Q: What does r²SCAN+rVV10 give for the (131) surface of Mg₆Se₅S (space group C2/m, monoclinic)?
A: The E_vac − E_VBM is 5.61 eV.

Q: What does r²SCAN, from the optical spectrum give for Y₃Ni₄Ga₄ (space group Immm, orthorhombic)?
A: The free-carrier plasma energy is 3.41 eV.

Task: estimate the r2SCAN meta-GGA result for MnIr₈ (space group I4/mmm, tetragonal).
Answer: calculated band gap 0.00 eV

Task: estimate the r2SCAN meta-GGA result for Th3AsN3 (space group R-3) (remark: without LO-TO splitting).
Answer: top zone-centre optical mode 562 1/cm

Q: What does r2SCAN meta-GGA give for the (210) surface of Er3InN (space group Pm-3m)?
A: The surface energy γ is 1.57 J m-2.

Q: What does HSE06 hybrid DFT give for La2ZnTiO6 (space group P21/c)?
A: The calculated band gap is 4.75 eV.
In experiments on it, the band gap is 3.9 eV (powder, diffuse reflectance).

Task: estimate the HSE06 hybrid DFT result for HgCd₄Se₅ (space group R3m, rhombohedral).
Answer: calculated direct gap E_g^dir 0.98 eV

Q: What does r2SCAN meta-GGA give for MgHgTe2 (space group I-42d)?
A: The electronic contribution to the dielectric constant from r2SCAN is 7.62.

Q: What does linear response in r²SCAN give for YMg₂In₃ (space group Pmmm, orthorhombic) (spin-orbit: if heavy)?
A: The λ_ep (r2SCAN, with any SOC correction) is 0.56.

Q: What does r2SCAN meta-GGA give for ZrAl₄C₄ (space group P-3m1, trigonal)?
A: The D_calc is 3.86 g/cm^3, the energy relative to the most stable decomposition products is 20 meV per atom, the cohesive energy is 6.00 eV per atom and the density of states at the Fermi level is 0.08 per eV per atom.

Q: What does r2SCAN meta-GGA give for Pd3Te2Se6 (space group R-3)?
A: The modulus of elasticity in shear is 17 GPa and the Young's modulus is 47 GPa.

Task: estimate the r2SCAN meta-GGA result for PdPtGe2 (space group P21/m).
Answer: D_calc 11.37 g/cm^3, energy relative to the most stable decomposition products -9 meV per atom, cohesive energy 4.85 eV per atom and density of states at the Fermi level 0.26 per eV per atom

Q: What does HSE06 with spin-orbit coupling where it matters, at 300 K give for hexagonal ZnTe (space group P6₃mc, hexagonal)?
A: The HSE06 density-of-states hole mass m_dh is 0.45 m_e and the m*_DOS,e (HSE06) is 0.12 m_e.

Q: What does derived from AMSET without the carriers' screening of phonons (r²SCAN's bands fitted to HSE06's, with spin-orbit coupling), and from the phonons' Boltzmann equation (r²SCAN) give for ZnInGaTe4 (space group I-4)?
A: The dimensionless figure of merit at 600 K, optimized over hole concentration, with the phonon thermal conductivity scaled from 300 K is 0.335.

Task: estimate the r2SCAN meta-GGA result for RbSr₂BiO₅ (space group Immm, orthorhombic).
Answer: E_f -2.11 eV per atom

Task: estimate the r²SCANh, of the electrons alone, at long wavelengths result for Ag₂BeGeSe₄ (space group I-4, tetragonal).
Answer: birefringence magnitude 0.043 and refraction index 2.689